Simulation summary

formula	symmetry	case	functional	remark	result	experimental value
BN	F-43m	+3% biaxial strain in the (111) plane	CHGNet 0.3.0 (machine-learned potential)	-	cell volume per atom 6 Å3/atom	unstrained BN (F-43m): volume 5.91 Å³/atom (diffraction)
MoWN<sub>2</sub>	#187	P-6m2 configuration, 8% heteroatomic pairs	r²SCAN	-	computed bandgap energy 0.0 eV	-
Ca<sub>2</sub>TiMnO<sub>6</sub>	#123	-	r²SCAN	not the ground state; doubtful: it includes the strain energy of another functional's geometry	formation energy from the elements -3.0 eV atom⁻¹	-
Cu2PbGeS4	I-4	-1.2% biaxial strain in the (001) plane	r²SCAN	-	electron band mass 0.48 m0	-
Pt<sub>3</sub>Fe	#123	-	r²SCAN	-	DOS near E<sub>F</sub> (about ±0.4 eV) 0.718 states/eV per atom; maximum site-projected spin moment 3.632 μB	Pt3Fe (phase not stated): ordered moment 3.3 μB (for Fe)
Sb<sub>2</sub>Te	#129	-	r²SCAN+rVV10	-	computed bandgap energy 0.0 eV	-
ZrPt3Se8	C2/m	-	PBE+D3(BJ)	-	formation energy from the elements -0.6 eV atom⁻¹	-
SnNiPF	#123	-	CHGNet 0.3.0 (machine-learned potential)	-	elastic stiffness c11 70.14 GPa; elastic stiffness c12 52.51 GPa; elastic stiffness c13 64.02 GPa; elastic stiffness c33 287.6 GPa; elastic stiffness c44 -1.14 GPa	-
strontium zirconium selenide	#194	-	r²SCAN	-	cell volume per atom 28 Å3/atom	-
NiRu	P4/mmm	-	GGA-PBEsol	without LO-TO splitting	highest optical phonon frequency at Γ 242 cm^-1	-
titanium aluminum carbide 312 MAX phase	-	-	GGA-PBEsol	-	cell volume per atom 12 Å3/atom	-
NiZrP<sub>2</sub>	#129	-	SevenNet-0 (machine-learned potential)	-	cell volume per atom 15 Å3/atom	-
GaAl<sub>2</sub>N<sub>3</sub>	#156	-	GGA-PBEsol	doubtful: it includes the strain energy of another functional's geometry	formation energy from the elements -1.1 eV atom⁻¹	-
AgAl	#166	+2.4% strain along [0001], no Poisson relaxation	EAM (force field)	doubtful: it relaxed to a cell whose proportions differ from the given one's by over 8%	energy relative to the unstrained structure 3.881 meV atom⁻¹; uniaxial stress (+ tensile, − compressive) 2.862 GPa	-
AgCu<sub>2</sub>Sn	#160	at p = 4 GPa	GGA-PBEsol	-	cell volume per atom 15 Å3/atom	-
sulphur	#152	biaxial ε<sub>∥</sub> = +1.6%, (11-20) plane	r²SCAN+D4	-	energy relative to the unstrained structure 2.819 meV atom⁻¹; average in-plane stress (σ<sub>xx</sub> + σ<sub>yy</sub>)/2 (tensile > 0) 1.107 GPa	-
LaYGa<sub>2</sub>O<sub>6</sub>	#155	at p = 15 GPa	GGA-PBE	-	cell volume per atom 11 Å3/atom	-
Li<sub>2</sub>SiWO<sub>6</sub>	#83	-	PET-MAD-S 1.6 (machine-learned potential)	-	Voigt–Reuss–Hill shear modulus 133.1 GPa; modulus of elasticity (Hill average) 320.9 GPa; elastic stiffness c11 328.6 GPa; elastic stiffness c12 99.04 GPa; elastic stiffness c13 79.66 GPa; elastic stiffness c33 473.8 GPa	-
Cs<sub>2</sub>CuCrF<sub>6</sub>	#139	-	PBE+U	-	computed gap between occupied and unoccupied bands at the sampled k-points (may overestimate the band gap, reported as 0 below 0.1 eV) 1.62 eV	-
MoReS<sub>4</sub>	#51	+3% strain along [010], no Poisson relaxation	GGA-PBE	-	DOS near E<sub>F</sub> (about ±0.4 eV) 0.458 states/eV per atom	-
Cu2ZnSnSe4	I-42m	-0.8% biaxial strain in the (001) plane	SevenNet-0 (machine-learned potential)	-	energy relative to the unstrained structure 0.483 meV atom⁻¹; average in-plane stress (σ<sub>xx</sub> + σ<sub>yy</sub>)/2 (tensile > 0) -0.412 GPa	-
TaNbC2	P3m1	on the lattice of TaNbN2	r²SCAN	-	average distance from each atom to its closest neighbor 2.208 Å; C-site bond length averaged over the 6 nearest neighbours 2.211 Å	-
SnWO<sub>5</sub>	#26	-	rev-vdW-DF2	-	cell volume per atom 16 Å3/atom	-
SrNaIn<sub>2</sub>	#225	-1.6% uniaxial strain parallel to [110]	PET-OMat-S (machine-learned potential)	-	energy relative to the unstrained structure 0.666 meV atom⁻¹; uniaxial stress (+ tensile, − compressive) -0.430 GPa	-